Compound	Symmetry	Theory	Optical anisotropy Δn	Index of refraction	observed
LiBeBO3	P-1	PBE0, of the electrons alone, at long wavelengths	0.081	1.600	-
PtGeS	Pca21	r2SCAN, of the electrons alone, at long wavelengths	0.078	3.975	-
Ag1 Ge1 La3 S7	P6_3	r2SCAN, of the electrons alone, at long wavelengths	0.007	2.591	-
Cu3PS4	Pmn21	r2SCAN, of the electrons alone, at long wavelengths	0.079	2.938	-
Rh2O3(II)-type ferric oxide	-	HSE06, on the structure from r2SCAN+U, of the electrons alone, at long wavelengths	0.123	2.528	Fe2O3 (haematite, R-3c): size of the birefringence = 0.28 (at 589 nm); Fe2O3 (hematite, R-3c): refractive index = 2.9
Bi1 O4 Sc1	I4_1md	r2SCANh, of the electrons alone, at long wavelengths	0.084	2.228	-
Cu2MoO5	C2/m	HSE06, on the structure from r2SCAN, of the electrons alone, at long wavelengths	0.169	2.013	-
strontium samarium oxide	Fd-3m	r2SCAN, of the electrons alone, at long wavelengths	0.000	1.896	-
Cu1 Er1 Se2	P3m1	r2SCANh, of the electrons alone, at long wavelengths	0.079	2.775	-
Cd1 Ge2 Mg1 P4	I-4	HSEsol, of the electrons alone, at long wavelengths	0.032	2.996	-
Be2 Mg1 N2	P-3m1	r2SCANh, of the electrons alone, at long wavelengths	0.056	2.068	-
O6 Pb2 Sb1 Tm1	C2/c	r2SCANh, of the electrons alone, at long wavelengths	0.017	2.217	-
AgCuZnGeTe4	I-4	r2SCAN, of the electrons alone, at long wavelengths	0.121	3.627	-
K2 S5 Si2	C2/c	r2SCAN, of the electrons alone, at long wavelengths	0.023	1.905	-
Ga2 O4 Pb1	Ama2	r2SCANh, of the electrons alone, at long wavelengths	0.041	1.923	-
weberite-type Y3TaO7	C222_1	r2SCAN, of the electrons alone, at long wavelengths	0.035	2.047	-
hexagonal InGaO3	P63/mmc	B3LYP, of the electrons alone, at long wavelengths	0.029	1.984	-
Ge2 Se1 Te1	Pm	HSEsol, of the electrons alone, at long wavelengths	0.462	5.049	-
RbCO	I4/mmm	r2SCAN, of the electrons alone, at long wavelengths	0.202	1.635	-
Ba7 Mo4 O19	C2/m	r2SCANh, of the electrons alone, at long wavelengths	0.109	2.095	-
Cs2Mg3Te4	Ibam	r2SCANh, of the electrons alone, at long wavelengths	0.068	2.072	-
Ga1 K1 Te2	I-42d	r2SCANh, of the electrons alone, at long wavelengths	0.080	2.397	-
BGO (bismuth germanate)	-	r2SCANh, of the electrons alone, at long wavelengths	0.000	1.999	refractive index = 2.15 (298 K)
defect chalcopyrite mercury thiogallate	I-4	r2SCANh, of the electrons alone, at long wavelengths	0.058	2.394	size of the birefringence = 0.06 (defect chalcopyrite, approximate), refractive index = 2.6592 (at 549.5 nm, in the basal plane, 298 K)
defect chalcopyrite zinc gallium telluride	I-4	r2SCANh, of the electrons alone, at long wavelengths	0.031	2.883	-
alpha-bismuth tetratitanate	-	r2SCANh, of the electrons alone, at long wavelengths	0.119	2.369	-
Ba7 O19 W4	C2/m	r2SCANh, of the electrons alone, at long wavelengths	0.092	2.037	-
LiNbO3-type zinc metatitanate	-	r2SCANh, of the electrons alone, at long wavelengths	0.135	2.265	-
α-magnesium orthogermanate	-	r2SCAN, of the electrons alone, at long wavelengths	0.073	1.732	refractive index = 1.765 (powder, at 589 nm, greatest principal value, grain immersion in white light)
PbVO3	P4mm	HSE06, on the structure from r2SCAN, of the electrons alone, at long wavelengths	0.028	2.265	-
B1 Li1 Mg1 N2	I-4m2	r2SCANh, of the electrons alone, at long wavelengths	0.220	1.713	-
Bi2 O5 Ti1	Cmc2_1	PBE0, of the electrons alone, at long wavelengths	0.022	2.146	-